Calculated properties

When SrMgPt2Zn (I-4m2) is calculated with r2SCAN meta-GGA, the volume is 20.5 Å³ per atom.
When In1 Ti1 Zr4 (P2/m) is calculated with r2SCAN+SOC, the volume is 21.8 Å³ per atom.
We ran r2SCAN meta-GGA on CsRbAgAuSSe (P1) and found that its volume is 37.3 Å³ per atom.
When In3 La2 S5 Se1 Y1 (Cm) is calculated with DFT (PBEsol), the volume is 27.0 Å³ per atom.
When Cd2 Cu1 Ga1 Te4 (I4̄2m) is calculated with PET-OMat-S (machine-learned potential), the volume is 32.1 Å³ per atom.
Experimentally, Au2 Nb1 (P6/mmm) has a volume of 16.69 Å³/atom (diffraction). We ran DFT (PBEsol) on Au2 Nb1 (P6/mmm) and found that its volume is 16.8 Å³ per atom.
We ran PET-OMAD-S (machine-learned potential) on Sb1 V1 Zr1 (I4/mmm) and found that its volume is 18.7 Å³ per atom.
We ran SevenNet-l3i5 (machine-learned potential) on Co1 Mg2 Sc2 (I4/mmm) and found that its volume is 20.1 Å³ per atom.
When B2 C1 Rh2 Y1 (I4/mmm) is calculated with DFT (PBEsol), the volume is 12.0 Å³ per atom.
When Ge6 Hf2 Ta1 (C222) is calculated with DFT (PBEsol), the volume is 16.7 Å³ per atom.
When La2Ni2Sn (P4/mbm) is calculated with DFT (PBEsol), the volume is 21.5 Å³ per atom.
We ran DFT (PBEsol) on L21 ScNi₂Al and found that its volume is 13.4 Å³ per atom.